InSb3S6 [Cm, no. 8], neutral S vacancy (site 1 of 6), periodic cell with 30 atoms; r2SCAN+D4; theoretical widest gap near the Fermi level: 0.344 eV; theoretical gap between filled and empty levels: 0.344 eV
TiNbSi2 [Immm]; SevenNet-l3i5 (machine-learned potential); formation energy: -0.4 eV per atom
Pt2Pd2GeSi3 [Pm]; DFT-r2SCAN; density of states within about 0.4 eV of the Fermi level: 0.249 states/eV per atom
In3GaS4, sheet; DFT-PBE (remark: doubtful); ionization energy: 6.3 eV
MnNi2Al [Fm-3m, no. 225], Cr on the Mn site, 12.5% Cr doping; DFT-PBEsol; lattice constant a: 5.713 Å; mean distance from the doped site to its 8 nearest neighbours: 2.482 Å; change in volume per atom: 0.075 %
molybdenum disulphide, sheet; MS2; electron affinity: 4.4 eV
Ga5Al3N8 [P3m1], Ge substituting for Ga (site 2 of 5), 1 in 15; PET-OMat-S (machine-learned potential); substitution energy: 1.2 eV
In5GaP2As4 [Pm, no. 6], Pb on the In site (site 3 of 5), on 1 of 10 sublattice sites; DFT-PBE; lattice constant a: 7.456 Å; lattice constant b: 4.295 Å; lattice constant c: 10.51 Å; mean distance from the doped site to its 4 nearest neighbours: 2.760 Å; change in volume per atom: 1.860 %
YScInN3 [P3m1, no. 156], Sn on the Sc site, on 1 of 4 sublattice sites; DFT-PBEsol; lattice constant a: 3.332 Å; lattice constant c: 7.987 Å; mean distance from the doped site to its 6 nearest neighbours: 2.302 Å; change in volume per atom: 1.096 %
HfZr2TiSO7 [C2, no. 5]; WC; electron effective mass: 0.86 electron masses
ScInAl2O6 [R3, no. 146]; MACE-MPA-0 (machine-learned potential); volume: 10 Å³ per atom
karrooite (magnesium dititanate) [Cmcm, no. 63], (001) face, d_slab = 14.8 Å; DFT-PBE (remark: doubtful: it includes the strain energy of another functional's geometry); surface energy: 1.0 J/m²
TlBiCl4 [Cmmm, no. 65]; DFT-PBEsol; formation energy: -1.0 eV per atom
ordered GaSe0.25S0.75 [P3m1, no. 156], neutral S vacancy (site 2 of 3), referenced to the elemental phases, 32 atoms per supercell, biaxial ε∥ = -2.4% in (0001); DFT (LDA) (remark: doubtful: it includes the strain energy of another functional's geometry); formation energy: 3.1 eV
BaSrTi2O6 [P4/mmm]; DFT (LDA); theoretical band gap: 1.8 eV; vs lab value: Ba0.5Sr0.5TiO3 (alloy, Pm-3m): optical gap 3.05 eV (film, spin-coated at 5500 rpm on Si(100), annealed 850 C, reflectance Tauc plot)
ordered In0.25Ga0.75Sb [Amm2, no. 38]; DFT-PBE; lattice constant a: 4.463 Å; lattice constant b: 8.935 Å; lattice constant c: 12.62 Å; density: 5.350 g/cm³; mean distance to the nearest neighbour: 2.710 Å; mean distance from Sb to its 4 nearest neighbours: 2.735 Å
ScAlCTe(11-20) [R3m, no. 160], d_slab = 7.6 Å; DFT-PBE (remark: doubtful: it includes the strain energy of another functional's geometry); surface energy: 0.6 J/m²
ordered Hg0.4Zn0.6S0.8Se0.2(11-20) [R3m, no. 160], d_slab = 4.0 Å; DFT-HSE06; theoretical smallest direct gap: 2.873 eV
Ga2AlAs3(010) [Imm2, no. 44], d_slab = 6.1 Å; HSE06@PBE; electron affinity: 4.7 eV
cobalt disilicide, (111) film, ~9 Å thick; optB88-vdW; density of states within about 0.2 eV of the Fermi level: 0.532 states/eV per atom
ordered Cd0.25Zn0.75S0.75Se0.25 [P3m1, no. 156], Al on the Zn site (next to 4 S), biaxially strained by +3% in the ordered crystal's own (0001) plane, 1 out of 12; DFT-PBEsol; substitution energy: 0.6 eV
titanium monosilicide [Cmmm, no. 65], neutral Ti vacancy, periodic cell with 32 atoms; DFT (LDA); density of states within about 0.4 eV of the Fermi level: 0.633 states/eV per atom
La2NbCrGe6 [P-3m1, no. 164]; DFT-PBEsol; longitudinal speed of sound in a polycrystal: 5.208 km/s; transverse speed of sound in a polycrystal: 3.074 km/s; elastic Debye temperature: 374.9 K
Hf2TiC3 [P-3m1, no. 164]; DFT-PBE (remark: doubtful: it includes the strain energy of another functional's geometry); formation energy: -0.9 eV per atom
ordered Cd0.5Hg0.5S0.5Te0.5 [Pmm2, no. 25]; DFT-PBEsol (remark: doubtful); shear modulus (Hill average): 13.27 GPa; Young's modulus (Hill average): 36.55 GPa; Poisson's ratio (Hill average): 0.377
HfZr2N3(110) [I4/mmm, no. 139], d_slab = 9.1 Å; DFT-PBE; work function: 1.9 eV
zinc-blende InSb [F-43m]; DFT-PBE (remark: doubtful); shear modulus (Hill average): 13.73 GPa; Young's modulus (Hill average): 36.64 GPa; elastic constant C11: 50.24 GPa; elastic constant C12: 29.96 GPa; elastic constant C44: 16.83 GPa; Poisson's ratio (Hill average): 0.334; vs lab value: shear modulus 22.1 GPa (isotropic average of measured elastic constants), Young's modulus 61.9 GPa (zincblende, isotropic polycrystal average), C11 67.2 GPa (zincblende, 298 K), C12 36.5 GPa (300 K), C44 30.2 GPa (cubic ZnS structure), Poisson's ratio 0.298 (isotropic average of measured elastic constants)
Ba2N [R-3m], (11-20) surface, 8.1 Å film; DFT-PBEsol; theoretical band gap: 0.0 eV; vs lab value: bulk Ba2N (R-3m): band gap 0 eV (metallic, no gap)
InAuPdSn(11-20) [P3m1, no. 156], d_slab = 6.3 Å; DFT-PBE (remark: doubtful: it includes the strain energy of another functional's geometry); surface energy: 0.7 J/m²
ordered Sn0.5Si0.5O2 [P21, no. 4]; DFT-PBE (remark: doubtful); hole mass (harmonic mean over directions): 5.601 m_e
rock-salt yttrium arsenide, neutral As vacancy, periodic cell with 32 atoms; WC; density of states within about 0.4 eV of the Fermi level: 0.232 states/eV per atom
Ni2Ge [Pnma], (001) surface, 14.6 Å film; DFT-PBEsol (remark: doubtful: it includes the strain energy of another functional's geometry); surface energy: 2.1 J/m²